1. MgCd2Hg3Te6 (P3m1): DFT-r2SCAN (remark: without LO-TO splitting) maximum zone-center phonon frequency (no LO-TO splitting) 258 cm^-1
2. ThAgLiCs2O4 (Cm), in the unit cell of Rb2LiAgThO4: DFT-HSE06 lowest zone-centre optic mode frequency (negative when imaginary) 53.07 cm^-1
3. CaPt2SiGe (I4mm): vdW-DF-cx N(E) within ~0.2 eV of EF 0.508 states/eV per atom
4. YAlSi (I41md): vdW-DF-cx cell volume per atom 20.0 Å³ per atom [experimental value: YAlSi (Cmcm): volume = 19.57 Å³/atom (diffraction)]
5. Zn4S3Se (Amm2): DFT-r2SCAN density 4.458 g/cm³, average nearest-neighbor distance ⟨dNN⟩ 2.347 Å, lattice parameter along the a axis 3.860 Å, b-axis length 7.721 Å, lattice parameter c 10.91 Å, average of the 4 shortest interatomic distances from the Zn site 2.364 Å
6. Ti2TaCN2 (Cm): PET-OMat-S (machine-learned potential) cell volume per atom 10.5 Å³ per atom
7. GaLa3O (P4/mmm): DFT-PBEsol ΔHf -1.36 eV atom⁻¹
8. Mo2V3 (R-3m): DFT-HSE06 cell volume per atom 13.9 Å³ per atom